DFT results

| Formula | Space group | System | Functional | Result | lab value |
|---|---|---|---|---|---|
| cubic cobalt(II,III) oxide | - | +0.8% biaxial strain in the (111) plane | PBEsol | a-axis lattice constant 7.994 Å; D_calc 6.264 g cm⁻³; average nearest-neighbor distance 1.902 Å; minimum first-shell distance around O 1.898 Å; longest O–neighbour distance in the first coordination sphere 1.909 Å; strain perpendicular to the (111) plane -0.806 % | unstrained Co3O4 (cubic spinel, Fd-3m): a = 8.084 Å (powder XRD); unstrained Co3O4 (spinel, Fd-3m): density 6.1 g/cm³ |
| SnZrBa2O6 | Fm-3m | at 2 GPa | PBEsol | a-axis lattice constant 8.267 Å; D_calc 6.825 g cm⁻³; average nearest-neighbor distance 2.234 Å; minimum first-shell distance around Ba 2.923 Å; longest Ba–neighbour distance in the first coordination sphere 2.923 Å; ΔV/V0 -1.214 % | - |
| Mo3MnP4 | P-6m2 | at 7.5 GPa | PBEsol | a-axis lattice constant 3.155 Å; unit-cell parameter c 12.12 Å; D_calc 7.418 g cm⁻³; average nearest-neighbor distance 2.345 Å; minimum first-shell distance around Mn 2.232 Å; longest Mn–neighbour distance in the first coordination sphere 2.232 Å | - |
| CuTi | R-3m | - | PBEsol | a-axis lattice constant 2.655 Å; unit-cell parameter c 13.58 Å; D_calc 6.694 g cm⁻³; average nearest-neighbor distance 2.655 Å | CuTi (amorphous): density 6.25 g/cm³ |